Computed values

According to PBE+U, MnCr2VO8 (C2/m) has an average volume per atom of 12 Å³ per atom.

Experimentally, TaIr3 (Pm-3m) has a volume of 14.67 Å³/atom (diffraction). At the GGA-PBEsol level, Cu3Au-type TaIr3 shows an average volume per atom of 15 Å³ per atom.